First-principles data

Pb2LaNbO6 (C2/m)
functional: vdW-DF-cx
remark: doubtful: it includes the strain energy of another functional's geometry
E_form: -2.43 eV/atom

BaCa2Pb (No. 63)
functional: PBEsol
Debye temperature derived from elastic moduli: 157.7 K

O3PbSn (No. 167)
functional: HSE06+BSE
median ħω of optical transitions: 6.131 eV

C2Cl4N3P (No. 63)
functional: PBEsol+D3
computed energy band gap: 3.70 eV

RhCo7 (P-6m2)
functional: PBEsol
mean atomic volume: 10.9 A^3/atom

Hf5N3Si2 (No. 166), on the lattice of Hf5Al2N3
functional: N12
density of states within about 0.2 eV of the Fermi energy: 0.312 states/eV per atom

Co4N (Pm-3m), +2.25% biaxial strain in the (001) plane, other dimensions held
functional: PBEsol+SOC
magnetic moment per atom: 1.26 μB/atom

LaYbSe2S (Cmc21), +2.25% uniaxial strain along [010]
functional: HSE06
longest Se–X distance (X = first-shell neighbor): 2.956 Å
average Poisson strain: -0.644 %

AgAuCl6 (No. 149), at 1 GPa
functional: r2SCAN
mean atomic volume: 22.9 A^3/atom

Li3NpS4 (Fmmm)
functional: N12
density of states within about 0.4 eV of the Fermi energy: 0.477 states/eV per atom
near-E_F spin polarization: 99.57 %
maximum spin magnetic moment on a single atom: 2.461 Bohr magnetons

Se (No. 67)
functional: rVV10
mean atomic volume: 30.0 A^3/atom
expt.: Se (P21/c): volume 29.81 Å³/atom (299 K, diffraction)

InO4V (No. 63), at 5 GPa
functional: mBEEF
computed energy band gap: 3.55 eV